{"compound": "MoCo5", "space_group": "Cmmm", "system": "+3% biaxial strain in the (100) plane", "method": "BEEF-vdW", "net spin moment [μB/atom]": 0.90}
{"compound": "BiPt16Sb", "space_group": "C2/m", "method": "SOGGA11", "volume [A^3/atom]": 15.9}
{"compound": "Ga2B4As3Sb3", "space_group": "P3m1", "method": "PBEsol+D3", "remark": "doubtful: it includes the strain energy of another functional's geometry", "enthalpy of formation [eV per atom]": 0.15}
{"compound": "AgFe4MnSe8", "space_group": "F-43m", "method": "HSE06", "remark": "not the ground state", "electronic density of states near the Fermi level (within about 0.4 eV) [states/eV per atom]": 0.301, "DOS spin polarization near EF [%]": 98.74, "largest single-site spin moment (m_max) [μ_B]": 4.384}
{"compound": "ordered Hg0.5Mg0.5Se", "space_group": "Cmc21", "method": "HSE06", "calculated energy gap [eV]": 1.57}
{"compound": "FeCo2Sn", "space_group": "P4/mmm", "system": "+0.8% biaxial strain in the (001) plane", "method": "PBEsol+SOC", "net spin moment [μB/atom]": 1.32, "experiment": "FeCo2Sn (Fm-3m): saturation moment per atom 1.295 μB (film, 5 K, magnetometry)"}
{"compound": "WAlGe", "space_group": "I4mm", "method": "r2SCAN", "volume [A^3/atom]": 15.0}
{"compound": "C6H9N3S2", "space_group": "P21", "system": "-3% biaxial strain in the (001) plane", "method": "rVV10", "strain-induced change in total energy [meV per atom]": 1.258, "average in-plane stress (tensile positive) [GPa]": -0.717}
{"compound": "ordered Hf0.25Ti0.25Zr0.5Se0.5Te1.5", "space_group": "P1", "method": "HSE06+D3(BJ)", "electronic density of states near the Fermi level (within about 0.4 eV) [states/eV per atom]": 0.170}
{"compound": "Ta2Te3", "space_group": "C2/m", "system": "(001)-plane biaxial strain: +0.5%", "method": "r2SCAN+D3(BJ)", "first-shell Te bond distance (max.) [Å]": 2.894, "out-of-plane strain ε⊥ for the (001) orientation [%]": -0.108}
{"compound": "Sc3Al", "space_group": "Pm-3m", "method": "vdW-DF2", "calculated energy gap [eV]": 0.00}
{"compound": "Al3CuRu", "space_group": "I4mm", "system": "applied [110]–[001] shear of +6.75%", "method": "MS2", "electronic density of states near the Fermi level (within about 0.2 eV) [states/eV per atom]": 0.214, "strain-induced change in total energy [meV per atom]": 21.50, "shearing stress [GPa]": 7.682}
{"compound": "ordered SnS0.2Te0.8", "space_group": "Imm2", "system": "(100)-plane biaxial strain: +3%", "method": "r2SCAN", "first-shell Sn bond distance (max.) [Å]": 3.780, "out-of-plane strain ε⊥ for the (100) orientation [%]": -1.623}
{"compound": "Hf2NiSi2", "space_group": "C2/m", "system": "+2.4% biaxial strain in the (001) plane", "method": "HSE12s", "calculated energy gap [eV]": 0.00}
{"compound": "BrFO2", "space_group": "Cc", "system": "at 3 GPa", "method": "HSE06+D3", "volume [A^3/atom]": 14.6}
{"compound": "C14H4S12", "space_group": "P-1", "system": "at 6 GPa", "method": "HISS", "calculated smallest direct gap [eV]": 1.846}